First-principles data

With r2SCAN meta-GGA, we obtain for Mg₂Zr₃H₁₀ [R3̄m, No. 166] (spin-orbit: if heavy) a r2SCAN square-wire resistivity ρ (w = 8 nm, T = 300 K, any SOC correction included) of 24.1 micro-ohm cm.

Calculations on MnTiN2 [P2/c] with r2SCAN meta-GGA yield a magnetic moment of 0.00 μB per atom.

With r2SCAN+rVV10, we obtain for NbNOF₆ (31̄2̄4) [R3, No. 146] (remark: perhaps lowered by a distortion) a surface formation energy of 0.16 J/m².

Calculations on BaSnGeSbAs [P4₂, No. 77] (temperature: 300, bands: hse06, carriers: electrons, doping: 19) with r2SCAN's bands fitted to HSE06's (with spin-orbit coupling) yield a SOC-included HSE06 gap of the input bands of 0.44 eV.

Calculations on HfTa₈Pt₈AuGa₉ [P31m, No. 157] with r2SCAN meta-GGA yield a formation energy of -0.67 eV per atom.

With DFT (PBEsol), we obtain for MgTi₂N₃ [Immm, No. 71] a K0 of 249 GPa.

Calculations on Li2MgSc4Si8O24 [C2/m] with DFT (PBEsol) yield a formation energy of -3.01 eV per atom.

Calculations on Sc₄MgO [C2/c, No. 15] with r2SCAN meta-GGA yield an average volume per atom of 19.9 Å^3/atom.

With r2SCAN meta-GGA, we obtain for Sc₂SiBSe (101̄2) [P6̄m2, No. 187] a surface formation energy of 1.08 J/m².

With r2SCAN meta-GGA, we obtain for Zn₃Se₂S [Cc, No. 9] a theoretical energy gap of 2.10 eV.

Calculations on ZrV₂ [I4₁/amd, No. 141] with r2SCAN meta-GGA yield an average volume per atom of 17.3 Å^3/atom. Experiment gives ZrV2 (Fd-3m) a volume of 17.09 Å³/atom (diffraction).

Calculations on Ba₄AlNbO₈ [Cmmm, No. 65] with r2SCAN meta-GGA yield a ρ of 6.18 g cm⁻³, an energy above the convex hull of competing phases of 20 meV atom⁻¹ and a crystal binding energy relative to isolated atoms of 6.05 eV per atom.

Calculations on Sc₄Rh₃Ir [I4/mmm, No. 139] with r2SCAN meta-GGA yield a ρ of 8.54 g cm⁻³, an energy above the convex hull of competing phases of 1 meV atom⁻¹, a crystal binding energy relative to isolated atoms of 6.04 eV per atom and an electronic density of states at the Fermi level N(EF) of 0.27 per eV per atom.

With r2SCAN meta-GGA, we obtain for GaSbO₄ (101̄) [P2₁/c, No. 14] a surface formation energy of 1.30 J/m².

With r2SCAN, harmonic, we obtain for InSnF₆ [R3̄, No. 148] a r2SCAN frequency of the lowest optical mode at Γ (negative values denote imaginary frequencies) of 80 cm^-1, a maximum Γ-point phonon frequency ω_max (r²SCAN, no non-analytic term correction) of 424 cm^-1, a minimum r2SCAN phonon frequency at cell-doubling zone-boundary points (negative if imaginary) of -326 cm^-1, a largest imaginary phonon frequency (r2SCAN, given as negative, 0 if none) of -326 cm^-1 and an ω_max (r2SCAN) of 467 cm^-1.

With DFT (PBEsol), we obtain for Sc₃BN [R3̄m, No. 166] (remark: the magnetic order is undecided) a site magnetic moment (max.) of 0.34 μ_B, a μ0M of 0.03 T, an absolute DOS spin polarization at EF of 3 % and a FM stabilisation energy against the most favourable competing order of 0.0 meV per magnetic atom.

With r2SCAN+rVV10, we obtain for the (02-21) surface of Pt2B [R-3m] a work function Φ of 5.45 eV.

With DFT (PBEsol), we obtain for NaRhPdSb (101) [P4/nmm, No. 129] a surface formation energy of 0.73 J/m².

Calculations on the (001) surface of Sn3TeS5 [I212121] with r2SCAN+rVV10 yield a surface formation energy of 0.35 J/m².

With r2SCAN meta-GGA, we obtain for a (001) slab of VO(PO₄) [P4/nmm, No. 129] an ionisation energy of 7.93 eV.

Calculations on Pb7Bi4Te11Se2 [P-3m1] with r2SCAN+rVV10 yield a formation energy of -0.42 eV per atom.

With r2SCAN meta-GGA, we obtain for ScHfB₄ (101̄2) [P6/mmm, No. 191] a work function Φ of 3.97 eV.

Calculations on Be₃SiAs₂Te₂ [P4̄m2, No. 115] (temperature: 300, grain: 100) with r2SCAN+rVV10 yield a κph ∥ c (300 K, BTE, r2SCAN) of 42.86 W/(m·K).

With HSE06 hybrid DFT, we obtain for TlPb₆BiNiSi₆O₂₁ [R32, No. 155] a theoretical smallest valence-to-conduction band separation at the same k-point of 3.54 eV.

With HSE06 hybrid DFT, we obtain for ZrNb₂WO₄(AsO₄)₄ [P4, No. 75] (carriers: holes) (remark: or more) a maximum effective mass of holes over all directions with the HSE06 hybrid functional of 50 m0.

Calculations on Cs4B6Bi5Sb6 [F23] with HSE06 hybrid DFT yield a formation energy of -0.18 eV per atom.

With r2SCAN meta-GGA, we obtain for HfMo₆S₈ [P1, No. 1] a theoretical energy gap of 0.76 eV.

Calculations on Tc2Os7C [P-6m2] with time-dependent r2SCAN yield a main EELS peak energy (TDDFT) of 31.0 eV.

Calculations on NaNbSiO₅ [Pna2₁, No. 33] with r2SCAN meta-GGA yield an average volume per atom of 14.1 Å^3/atom.

With r2SCAN meta-GGA, we obtain for TaNiPt₂ [I4/mmm, No. 139] a shear modulus of 120 GPa and a Young's modulus of elasticity of 314 GPa.

With r2SCAN meta-GGA, we obtain for La₂MgHfO₆ [P2₁/c, No. 14] a shear modulus of 80 GPa and a Young's modulus of elasticity of 205 GPa.

With r2SCAN with the coupling to phonons, we obtain for NbBeSi [P6₃/mmc, No. 194] (spin-orbit: if heavy) a linear specific heat coefficient γel (r2SCAN, incl. any SOC correction) of 3.15 mJ/(mol K²).